Sn₃GeO₄, two-dimensional crystal
functional: PBEsol
reciprocal of the direction-averaged inverse hole effective mass: 1.080 mₑ

Cd₂Zn₂SnGeO₈ (Pmm2)
functional: LDA
remark: doubtful
reciprocal of the direction-averaged inverse hole effective mass: 2.500 mₑ

cadmium magnesium aluminum oxide (CdMgAl₄O₈) (F4̄3m)
functional: LDA
remark: doubtful
reciprocal of the direction-averaged inverse hole effective mass: 1.103 mₑ

orthorhombic tin selenide (Pnma)
functional: rev-vdW-DF2
reciprocal of the direction-averaged inverse hole effective mass: 0.453 mₑ
measured: hole mass = 0.2 m_e (orthorhombic Pnma (layered, black-phosphorus-like), Shubnikov-de Haas oscillations)

zirconium tin sulfide (ZrSnS₄) (P2/m), two-dimensional crystal, 1-layer slab
functional: PBE+D3(BJ)
reciprocal of the direction-averaged inverse hole effective mass: 0.332 mₑ

CsAg₂Cl₂Br (P2₁/m)
functional: PBE
remark: doubtful
reciprocal of the direction-averaged inverse hole effective mass: 1.845 mₑ

W₂TeSSe₂ (Pm)
functional: r2SCAN+rVV10
reciprocal of the direction-averaged inverse hole effective mass: 0.891 mₑ
mixing enthalpy with respect to Pm WSSe and Pm WTeSe: 13.98 meV/atom

cesium rubidium hydride (CsRb₃H₄) (Pm3̄m)
functional: PW91
reciprocal of the direction-averaged inverse hole effective mass: 0.776 mₑ

Al₅PAs₄ (Cm)
functional: PBEsol
reciprocal of the direction-averaged inverse hole effective mass: 0.257 mₑ

WMoS₂Se₂ (Pm), two-dimensional crystal, 1-layer slab
functional: PBE+D3(BJ)
reciprocal of the direction-averaged inverse hole effective mass: 0.528 mₑ

hafnium zirconium selenide (Hf₄ZrSe₁₀) (C2/m)
functional: r2SCAN+D3(BJ)
reciprocal of the direction-averaged inverse hole effective mass: 0.541 mₑ

Hf₂SnSiO₈ (Pm)
functional: PBEsol
reciprocal of the direction-averaged inverse hole effective mass: 1.961 mₑ
maximum zone-centre phonon frequency ω_max of the modelled cell: 858.6 cm⁻¹

strontium hafnium tin oxide (Sr₂HfSnO₆) (I4/m)
functional: PBEsol
remark: doubtful
reciprocal of the direction-averaged inverse hole effective mass: 2.078 mₑ

LiAg₃Mg₂C₄O₁₂ (P1)
functional: r2SCAN+rVV10
remark: doubtful
reciprocal of the direction-averaged inverse hole effective mass: 6.898 mₑ

Al3In3WO12 (R3)
functional: PBEsol
reciprocal of the direction-averaged inverse hole effective mass: 6.087 mₑ
mixing enthalpy with respect to R3̄ Al₆WO₁₂ and R3̄ In₆WO₁₂: 51.74 meV/atom

scandium chloride (ScCl₃) (R3̄), two-dimensional crystal, 1-layer slab
functional: r2SCAN+D3(BJ)
remark: doubtful
reciprocal of the direction-averaged inverse hole effective mass: 1.421 mₑ